Calculations on ZnTe (P6$_3$/mmc, no. 194) with r2SCAN yield a lattice constant a of 4.064 Å, a lattice constant c of 6.631 Å, a density of 6.757 g/cm³, a mean distance to the nearest neighbour of 2.873 Å and a mean distance from Zn to its 6 nearest neighbours of 2.873 Å. In the lab, ZnTe (cubic, F-43m) shows a density of 5.636 g/cm³ (single crystal, 298 K).

Calculations on InGaPSb (R3m, no. 160) (+1.2% strain applied along the [0001] axis) with r2SCAN yield a lattice constant a of 4.242 Å, a lattice constant c of 42.46 Å, a density of 5.079 g/cm³, a mean distance to the nearest neighbour of 2.583 Å, a shortest distance from Ga to its first shell of neighbours of 2.540 Å and a longest distance from Ga to its first shell of neighbours of 2.682 Å.

Calculations on B$_3$P$_2$Sb (Imm2, no. 44) with r2SCAN yield a lattice constant a of 3.362 Å, a lattice constant b of 10.10 Å, a lattice constant c of 4.782 Å, a density of 4.422 g/cm³, a mean distance to the nearest neighbour of 2.002 Å and a mean distance from P to its 4 nearest neighbours of 1.988 Å.

With r2SCAN, we obtain for rh-In$_2$O$_3$ a lattice constant a of 5.508 Å, a lattice constant c of 14.56 Å, a density of 7.231 g/cm³, a mean distance to the nearest neighbour of 2.130 Å, a shortest distance from In to its first shell of neighbours of 2.130 Å and a longest distance from In to its first shell of neighbours of 2.258 Å. In the lab, it shows a = 5.483, c = 14.493 Å (powder XRD) and a density of 7.31 g/cm³ (corundum type, calculated from cell).

Calculations on Ba2LaRuO6 (P-1) with HSE06 (remark: not the ground state) yield a lattice constant a of 6.004 Å, a lattice constant b of 6.008 Å, a lattice constant c of 6.040 Å, a density of 6.533 g/cm³, a mean distance to the nearest neighbour of 2.148 Å and a shortest distance from Ba to its first shell of neighbours of 2.748 Å.

Calculations on K$_2$Pb$_2$S$_3$ (C2/m, no. 12) with r2SCAN yield a lattice constant a of 14.21 Å, a lattice constant b of 4.375 Å, a lattice constant c of 7.607 Å, a density of 4.245 g/cm³, a mean distance to the nearest neighbour of 2.809 Å and a β of the conventional cell of 103.0 °.

Calculations on AgAuPbO$_2$ (C2/c, no. 15) with r2SCAN yield a lattice constant a of 8.498 Å, a lattice constant b of 9.097 Å, a lattice constant c of 6.212 Å, a density of 10.09 g/cm³, a mean distance to the nearest neighbour of 2.099 Å and a β of the conventional cell of 131.8 °.

Calculations on BiSBr (P3m1, no. 156) with HSE06+D3 yield a lattice constant a of 4.060 Å, a lattice constant c of 6.421 Å, a density of 5.815 g/cm³ and a mean distance to the nearest neighbour of 2.823 Å. As measured, BiSBr (Pnma) has a density of 6.83 g/cm³ (298 K, X-ray).

With r2SCAN, we obtain for wurtzite AlP (under an applied pressure of 2 GPa) a lattice constant a of 3.835 Å, a lattice constant c of 6.303 Å, a density of 2.398 g/cm³, a mean distance to the nearest neighbour of 2.351 Å, a shortest distance from Al to its first shell of neighbours of 2.351 Å and a longest distance from Al to its first shell of neighbours of 2.360 Å. In experiments on AlP (cubic, F-43m) at ambient pressure, the density is 2.4 g/cm³ (300 K).

With r2SCAN, we obtain for PbAl$_2$ZrO$_6$ (P$\bar{3}$m1, no. 164) a lattice constant a of 3.456 Å, a lattice constant c of 11.81 Å, a density of 6.096 g/cm³ and a mean distance to the nearest neighbour of 1.928 Å.

With r2SCAN, we obtain for GaAlP$_2$ (P2$_1$/m, no. 11) a lattice constant a of 6.662 Å, a lattice constant b of 3.852 Å, a lattice constant c of 6.812 Å, a density of 3.187 g/cm³, a mean distance to the nearest neighbour of 2.296 Å and a β of the conventional cell of 109.0 °.

Calculations on L12 TiAl3 (Pm-3m) with r2SCAN yield a lattice constant a of 3.956 Å, a density of 3.456 g/cm³, a mean distance to the nearest neighbour of 2.797 Å, a shortest distance from Al to its first shell of neighbours of 2.797 Å and a longest distance from Al to its first shell of neighbours of 2.797 Å. When TiAl3 (Pm-3m) is measured, a = 3.972 Å (metastable L1_2, AuCu3 type, made by splat cooling). When TiAl3 (I4/mmm) is measured, the density is 3.4 g/cm³.